{"formula": "Sr₃Cu₂Zn₂As₄", "sg": "No. 164", "xc": "MN12-SX", "theoretical E_g [eV]": 0.47}
{"formula": "Pb₂ZnTcO₆", "sg": "No. 87", "xc": "PBEsol", "remark": "doubtful: a missing or small moment may come from starting with too little spin, or none", "theoretical E_g [eV]": 0.00}
{"formula": "TiMnTe₄", "sg": "No. 12", "case": "ε_biax = -1.6% in the (100) plane", "xc": "r2SCAN+rVV10", "maximum distance from Mn to its first-shell neighbors [Å]": 2.738, "lattice strain perpendicular to the (100) planes [%]": 2.269}
{"formula": "Zr₂W₃Ni", "sg": "No. 5", "case": "P = 8 GPa", "xc": "r2SCAN", "volume per atom [Å^3/atom]": 16.5}
{"formula": "CaLaAuGa", "sg": "No. 215", "xc": "r2SCAN", "volume per atom [Å^3/atom]": 25.7}
{"formula": "Al3Mo2Cu", "sg": "P4/mmm", "case": "on the lattice of Ti3Mo2Cu", "xc": "HISS", "remark": "doubtful", "elastic tensor component C11 [GPa]": 181.5, "elastic tensor component C12 [GPa]": 73.47, "elastic tensor component C13 [GPa]": 90.25}
{"formula": "BaZrPd₂Sb₂", "sg": "No. 164", "case": "ε_biax = +3% in the (0001) plane", "xc": "MACE-MPA-0 (machine-learned potential)", "volume per atom [Å^3/atom]": 26.1}
{"formula": "Zn₃Hg₅Se₄Te₄", "sg": "No. 8", "case": "P1 atomic arrangement with 50% mixed pairs", "xc": "r2SCAN", "volume per atom [Å^3/atom]": 29.8}
{"formula": "SnSbAs₂", "sg": "No. 160", "xc": "LDA", "volume per atom [Å^3/atom]": 24.0}
{"formula": "TiZrCN", "sg": "No. 160", "xc": "PET-OMAD-S (machine-learned potential)", "volume per atom [Å^3/atom]": 10.9}
{"formula": "BaPbCl₄", "sg": "No. 123", "xc": "PBEsol", "theoretical E_g [eV]": 3.06}
{"formula": "MoPd₇", "sg": "No. 187", "xc": "HSE06", "remark": "without LO-TO splitting", "top zone-centre optical mode [cm^-1]": 231}
{"formula": "Pd₂AgCu₃", "sg": "No. 70", "xc": "HSE06", "volume per atom [Å^3/atom]": 14.0}
{"formula": "copper thiochromite", "sg": "No. 227", "case": "initial structure: I41/amd", "expt.": "saturation moment per atom 0.654 μB (normal spinel)", "xc": "SCAN", "total magnetic moment per atom [μ_B/atom]": 0.74}
{"formula": "BAlPSb", "sg": "P-4m2", "xc": "rSCAN", "theoretical E_g [eV]": 0.00}
{"formula": "cubic perovskite potassium niobate", "case": "uniaxial strain ∥ [001]: +3%", "expt.": "unstrained KNbO3 (P4mm): volume 12.98 Å³/atom (diffraction)", "xc": "HSE06", "volume per atom [Å^3/atom]": 12.9}
{"formula": "C5H5NO3S", "sg": "P21/c", "case": "at 1.5 GPa", "xc": "rMS-RPBEl", "theoretical smallest direct gap [eV]": 3.060}
{"formula": "Li₂PdBr₆", "sg": "No. 148", "xc": "LDA", "polycrystalline shear modulus in the Voigt-Reuss-Hill approximation [GPa]": 11.56, "Hill Young's modulus E_H [GPa]": 29.72, "elastic tensor component C11 [GPa]": 48.86, "elastic tensor component C12 [GPa]": 14.71, "elastic tensor component C13 [GPa]": 14.98}
{"formula": "Pb₈S₃O₂SeTe₂", "sg": "No. 25", "xc": "PBEsol", "formation energy from the elements [eV/atom]": -0.51}
{"formula": "TiSi₄C₄Sn", "sg": "No. 8", "xc": "r2SCAN", "formation energy from the elements [eV/atom]": 0.15}
{"formula": "BaNiIrSi₂", "sg": "No. 119", "xc": "PBEsol", "D(E) averaged from about 0.2 eV below to about 0.2 eV above E_F [states/eV per atom]": 0.594, "polycrystalline shear modulus in the Voigt-Reuss-Hill approximation [GPa]": 32.04, "Hill Young's modulus E_H [GPa]": 83.00, "elastic tensor component C11 [GPa]": 137.0, "elastic tensor component C12 [GPa]": 28.20, "elastic tensor component C13 [GPa]": 59.40}
{"formula": "Nb₂MoO₈", "sg": "No. 35", "case": "P = 7.5 GPa", "xc": "HSE06", "electron effective mass [m_0]": 1.35}
{"formula": "WMo₂Pt₂", "sg": "No. 107", "xc": "PET-OMat-S (machine-learned potential)", "polycrystalline shear modulus in the Voigt-Reuss-Hill approximation [GPa]": 84.17, "Hill Young's modulus E_H [GPa]": 227.8, "elastic tensor component C11 [GPa]": 323.9, "elastic tensor component C12 [GPa]": 252.4, "elastic tensor component C13 [GPa]": 193.3, "elastic tensor component C33 [GPa]": 399.4}
{"formula": "CsClF6", "sg": "R-3", "xc": "r2SCAN", "remark": "doubtful", "electron effective mass [m_0]": 3.13}